DFT results

Formula; Space group; System; Theory; Remark; Result; expt.
Mn8Co13Sb8; R3m; (10-14) surface; r2SCAN; -; surface energy per unit area 1.5 J/m²; -
chromium niobium oxide (Cr₂NbO₆); P4₂/mnm, #136; (110) face; r2SCAN; -; surface energy per unit area 1.0 J/m²; -
Li-Mg-Ir compound Li₃Mg₂Ir; R-3m, #166; -; r2SCAN; -; bulk elastic modulus 56 GPa; -
barium rhodium oxide (Ba₂RhO₄); I4/mmm, #139; -; r2SCAN; -; formation energy per atom -2.2 eV per atom; -
thallium niobium oxide (Tl₂Nb₄O₁₁); C2/c, #15; (100) face; r2SCAN+rVV10; -; "electron affinity at the semilocal level 2.46 eV; semi-local DFT ionization potential (IP) 5.19 eV"; -
HgZn6O7; R3; -; HSE06; -; net spin moment 0.0 μB per atom; -
gallium aluminum oxide (GaAlO₃); P2/c, #13; -; PBE0; -; "calculated smallest direct gap 6.94 eV; density ρ 5.31 g/cm^3; energy above the lowest-energy combination of other phases 27 meV/atom"; GaAlO3 (alloy, R-3c): band gap 6.45 eV (film, XPS energy-loss onset)
Sr-Mg-Zn compound SrMg₆Zn₃; P2₁/m, #11; H interstitial; r2SCAN; -; "single-atom hydrogen binding energy in the host 0.24 eV; effective volume of one added hydrogen atom 1.5 Å³; net spin moment change of the simulation cell after inserting one hydrogen atom 0.00 μB"; -
BiSb7Te12; C2/m; -; r2SCAN+rVV10; -; formation energy per atom -0.2 eV per atom; -
zinc rhenium nitride (ZnRe₂N₄); Imm2, #44; -; r2SCAN; -; "density ρ 9.66 g/cm^3; energy above the lowest-energy combination of other phases 105 meV/atom; atomisation energy per atom 5.19 eV per atom"; -
strontium niobium oxide (Sr₅Nb₄O₁₅); P-3c1, #165; -; r2SCAN; -; net spin moment 0.0 μB per atom; -
praseodymium rhodium germanide (PrRhGe₂); Cmcm, #63; (111) face; r2SCAN; on (111), nearest to Rh; dissociative chemisorption energy of CH₄ with fragments on neighbouring sites at the r²SCAN level 0.71 eV; -
Ti-Re-Ni-Ga compound Ti₂ReNi₂Ga; P-3m1, #164; -; PBEsol; -; "shear modulus μ 72 GPa; Young modulus 193 GPa"; -
Ba2ZnWO6; Fm-3m; -; r2SCAN; -; "density ρ 7.67 g/cm^3; energy above the lowest-energy combination of other phases -17 meV/atom; atomisation energy per atom 5.76 eV per atom"; -
bismuth scandium oxide (BiSc₂O₂); I4/mmm, #139; -; r2SCAN; -; formation energy per atom -2.8 eV per atom; -
Ta-Co-Be compound TaCo₆Be; Fm-3m, #225; -; r2SCAN; -; "shear modulus μ 45 GPa; Young modulus 125 GPa"; -
zinc indium oxide (Zn₃In₂O₆); P2₁/m, #11; (001) face, slab: large; the study of adsorption in HSE06+D4 (starting from r2SCAN's structures); -; HSE06-D4 adsorption energy of CO -0.22 eV; -
AgCr2As2S4; P-3m1; -; r2SCAN; the magnetic order is undecided; net spin moment 0.6 μB per atom; -
Cd₇Te₆S; R3m, #160; -; r2SCAN+rVV10; -; "density ρ 5.67 g/cm^3; atomisation energy per atom 2.49 eV per atom"; -
CsRbS; Pnma; -; HSE06; -; calculated band-gap energy 3.3 eV; -
CsHf₄Ti₂Si₁₀Te₂; Pmm2, #25; -; r2SCAN+rVV10; -; "elongation of the Wulff shape 1.03; ECS flatness 5.17; fractional area of the dominant set of symmetry-equivalent faces on the Wulff polyhedron 73 %; weighted surface energy of the Wulff shape 0.60 J/m²; 5 nm particle formation energy -0.543 eV per atom; degree of sphericity of the equilibrium crystal habit 0.61"; -
cesium lead magnesium iodide (Cs₄PbMg₃I₁₂); R-3m, #166; -; r2SCAN; -; formation energy per atom -1.4 eV per atom; -
Cd-Ga compound CdGa₄; I4/m, #87; -; r2SCAN+rVV10; -; net spin moment 0.0 μB per atom; -
ThCr2Si2-type SrCo₂Si₂; -; -; PBEsol; -; bulk elastic modulus 89 GPa; -
Ti-V-Pt compound TiV₃Pt₈; Amm2, #38; -; r2SCAN; -; net spin moment 0.0 μB per atom; -
Y-Cu-Au compound YCu₄Au; F-43m, #216; (210) face; r2SCAN; -; surface energy per unit area 1.6 J/m²; -
Cs₃W₂Si₂N₈; I-42d, #122; -; r2SCAN; the magnetic order is undecided; net spin moment 0.0 μB per atom; -
B2AsP; I-42d; -; r2SCAN+rVV10; -; net spin moment 0.0 μB per atom; -
yttrium germanide (Y₂Ge₃); Fmmm, #69; -; r2SCAN; -; mean formation energy of a set of vacancies 1.70 eV; -
samarium yttrium vanadium oxide (SmYV₂O₆); P2₁/m, #11; -; r2SCAN; 4f moments left out; "maximum local moment m_max 1.49 μB; μ_0M_s 0.00 T; energy of the lowest non-ferromagnetic order relative to the ferromagnetic state -21 meV per magnetic atom"; -
rubidium sodium chromium fluoride (Rb₂NaCrF₆); Fm-3m, #225; -; r2SCAN+U; -; "shear modulus μ 29 GPa; Young modulus 73 GPa"; -
Na-Sc-Ir-Ag compound NaSc₅Ir₄Ag₂; P4/mmm, #123; -; r2SCAN; -; "weighted surface energy of the Wulff shape 0.99 J/m²; fractional area of the dominant set of symmetry-equivalent faces on the Wulff polyhedron 54 %; ECS flatness 2.58; elongation of the Wulff shape 1; degree of sphericity of the equilibrium crystal habit 0.78; 5 nm particle formation energy -0.624 eV per atom"; -